Computed values

Within r²SCAN+SOC, the LaSH (100) surface (space group P4/nmm) (12.2-Å-thick slab) is found to have a computed bandgap of 1.13 eV. Within HSE06@PBE, the (001) surface of monoclinic HfO2 (space group P21/c) (7.9 Å film) is found to have a computed bandgap of 6.12 eV. Experimentally, bulk HfO2 (monoclinic, P21/c) has a band gap of 5.7 eV. Within HSE06, the (110) surface of anatase TiO2 (space group I41/amd) (4.0 Å film) is found to have a computed bandgap of 3.44 eV. Experiment gives bulk TiO2 (I41/amd) an optical gap of 3.2 eV (the edge, not the first allowed direct transition, at room temperature, by optical absorption). A sheet of ZrTe2 (space group P-3m1) (1 layer) was studied in PBEsol, where its computed bandgap equals 0.00 eV. SiGe (space group P1) was studied in AM05, where its computed bandgap equals 0.00 eV. Measurements on Si0.5Ge0.5 (alloy, amorphous) find an optical gap of 1.43 eV (film, hydrogenated a-Si,Ge:H, about 50 at.% Ge, magnetron sputtered, Tauc plot). YNbO4 (space group P2/c) was studied in HSE06@PBE, where its computed bandgap equals 5.39 eV. Experimentally, YNbO4 (monoclinic fergusonite, C2/c) has a band gap of 4.56 eV (powder, 300 K, diffuse reflectance). B2Nb2SO7 (space group Cm) was studied in LDA, where its computed bandgap equals 1.04 eV. Within PBE, the FeTeS (010) surface (space group P21/c) (11.8-Å-thick slab) (remark: doubtful) is found to have a computed bandgap of 0.00 eV.